Within rVV10, WSeTe (Cm, No. 8) ((001) in-plane biaxial strain of -1.6%) is found to have a calculated bandgap energy of 0.7 eV.

Be₂InN₂Cl (P6̄m2, No. 187) was studied in HSE06@PBE, where its calculated bandgap energy equals 2.0 eV.

Within HSE06, SnSSe (P63mc) (on the lattice of ReSSe) is found to have a calculated bandgap energy of 0.0 eV. As measured, SnSSe (alloy, P-3m1) has a band gap of 1.59 eV (nanostructure, diffuse reflectance).

SrAl₂TiO₆ (P4/mmm, No. 123) (with the lattice vectors of SrAl₂ZrO₆) was studied in PBE, where its calculated bandgap energy equals 0.4 eV.

Within rev-vdW-DF2, CaTiFe4 (F-43m) (on the lattice of CaZrFe4) (remark: doubtful) is found to have a calculated bandgap energy of 0.0 eV.

Within GLLB-SC, SnPBr (P3m1, No. 156) (under an applied pressure of 1 GPa) is found to have a calculated bandgap energy of 1.2 eV.

Ru6Ge2Si (P-6) was studied in SCAN, where its calculated bandgap energy equals 0.0 eV.

A sheet of In2TeSe (+2% biaxial strain in its plane) was studied in LDA, where its calculated bandgap energy equals 1.2 eV.

CdZnS₂ (P3m1, No. 156) ((0001) plane strained biaxially by -4.5%, remaining dimensions unchanged) was studied in HSEsol, where its calculated bandgap energy equals 2.2 eV.

Within TPSS, ZrS2 (P-3m1) is found to have a calculated bandgap energy of 0.7 eV. Experiment gives it a band gap of 1.82 eV.

A sheet of WSSe was studied in PBE, where its calculated bandgap energy equals 1.7 eV.

SnZnSi2O6 (C2/c) (+2.25% biaxial strain in the (100) plane) was studied in HSE06@PBE, where its calculated bandgap energy equals 4.2 eV.

Ag₅NiSn₂ (Pm, No. 6) was studied in LDA, where its calculated bandgap energy equals 0.0 eV.

SrCaF₄ (P4/mmm, No. 123) was studied in WC, where its calculated bandgap energy equals 6.7 eV.

GeBi₄Te₇ (P3̄m1, No. 164) ((0001) in-plane biaxial strain of +0.5%) was studied in HSE06@PBE, where its calculated bandgap energy equals 0.6 eV. When unstrained GeBi4Te7 (P-3m1) is measured, the band gap is 0.21 eV (powder, temperature dependence of resistivity in the intrinsic region).

Within LDA, Cd₆SeSTe₄ (P3, No. 143) is found to have a calculated bandgap energy of 0.3 eV.

Within HSEsol, wurtzite AlSb is found to have a calculated bandgap energy of 1.6 eV. In the lab, AlSb (zincblende, F-43m) shows a band gap of 1.6 eV (0 K).

Within LDA, rutile TiO2 (P42/mnm) (+3% biaxial strain in the (001) plane) is found to have a calculated bandgap energy of 1.9 eV. Measurements on unstrained TiO2 (rutile, P42/mnm) find a band gap of 3.05 eV (298 K).

Within revPBE+D3(BJ), 3C-Ag (-2% uniaxial deformation along [001]) is found to have a calculated bandgap energy of 0.0 eV. Experiment gives unstrained Ag (Fm-3m) a band gap of 0 eV (a metal, no gap).

Within GW (G0W0 from PBE), MgS (F4̄3m, No. 216) is found to have a calculated bandgap energy of 5.1 eV.

Within LDA (VWN), BN (P6̄m2, No. 187) is found to have a calculated bandgap energy of 4.2 eV. When it is measured, the optical gap is 6.04 eV (deep-UV cryogenic micro-photoluminescence of the exciton).

Within r2SCAN, BiPb₂TaO₆ (Pmm2, No. 25) is found to have a calculated bandgap energy of 1.8 eV.

Within PBE, NdOCl (Cmme, No. 67) is found to have a calculated bandgap energy of 0.5 eV. In the lab, NdOCl (P4/nmm) shows a band gap of 4.57 eV (nanostructure).

Within PBE, Mn₂PI (Cm, No. 8) (uniaxial strain ∥ [100]: -3%, transverse dimensions constant) is found to have a calculated bandgap energy of 0.3 eV.